Computed values

[optB88-vdW] SnGe3Se4 (space group Cmmm): calculated band gap = 0.0 eV
[PBEsol+D3(BJ)] In2SeS (space group P-6m2), -0.75% biaxial strain in the (0001) plane: calculated band gap = 0.5 eV
[PBE0] PZT 50/50 (space group P4/mmm): calculated band gap = 3.6 eV
[PBE0] Zn5Mg3O8 (space group Pm), Pm-ordered, unlike-pair fraction 42%: calculated band gap = 4.1 eV
[PBEsol] AlGa3As2Sb2 (space group Cm): calculated band gap = 0.2 eV
[PBE] NiAs-type chromium antimonide, ferromagnetically ordered: calculated band gap = 0.0 eV; vs measured: CrSb (P63/mmc): band gap = 0 eV (metallic, no gap)
[SCAN] cubic barium titanium oxide (space group Pm-3m): calculated band gap = 2.1 eV; vs measured: band gap = 3.41 eV (thermal gap from high-temperature equilibrium conductivity (above 600 C), conductivity minimum vs PO2)
[PBE] CdPbTe2 (space group Pmn2_1) (remark: doubtful: so small a gap may close between the k-points): calculated band gap = 0.0 eV